We ran HSE06+D3(BJ) on the trigonal ordered InP₀.₅Sb₀.₅(112̄0) surface (P3m1, no. 156) (6.7-Å-thick slab) and found that its computed minimum vertical band gap is 1.718 eV.

We ran PBE on Sn3Si3Ge2 (P1) and found that its formation energy is 0.2 eV/atom.

We ran PBE on the monoclinic MoP₄(001) surface (C2/c, no. 15) (5.4-Å-thick slab) and found that its DOS within ~0.2 eV of E_F is 0.429 states/eV per atom.

When a neutral vacancy on the Si sublattice (V_Si) (site 2 of 2) in tetragonal AlSi₂TaO₈ (I4̄m2, no. 119) (24-atom simulation cell, with respect to the elemental phases) is calculated with LDA (remark: doubtful), the defect formation enthalpy ΔH_f is 11.9 eV.

We ran r2SCAN+D3(BJ) on neutral interstitial Cu (Cuᵢ) in rhombohedral Sb₂Te₃ (R3̄m, no. 166) (supercell size: 35 atoms) and found that its computed energy gap between occupied and unoccupied states is 0.000 eV.

When a two-dimensional structure of CoICl is calculated with optB86b-vdW, the net spin moment is 0.5 Bohr magnetons per atom.

We ran PBE0@PBE on a two-dimensional structure of monoclinic ordered GaSe₀.₅S₀.₅ (Cm, no. 8) (4L) and found that its computed VBM–CBM gap is 2.8 eV.

We ran PBEsol on Ge on the Tl site (Ge_Tl) in antiperovskite Y₃TlC (1 out of 8) and found that its computed energy gap between occupied and unoccupied states is 0.000 eV.

We ran HSE06@PBE on the rutile GeO₂(100) surface (P4₂/mnm, no. 136) (6.7-Å-thick slab) and found that its computed minimum vertical band gap is 3.896 eV. Experiment gives bulk GeO2 (rutile, P42/mnm) a band gap of 4.68 eV (10 K, optical absorption).

We ran r2SCAN+D3(BJ) on the hexagonal diamond Sn(0001) surface (11.6 Å thick hydrogen-passivated film) (remark: doubtful: the gap is so narrow that the bands may be crossed or inverted) and found that its computed minimum vertical band gap is 0.042 eV. Experimentally, bulk Sn (α (gray tin), Fd-3m) has a band gap of 0.0 eV (zero-gap).

When hexagonal Ca₃Au₃PSb₂ (P6̄, no. 174) is calculated with PET-OMat-S (machine-learned potential), the bulk modulus is 58 GPa.

When orthorhombic Zr₂TiC₃ (Immm, no. 71) is calculated with PBEsol, the DOS within ~0.2 eV of E_F is 0.157 states/eV per atom.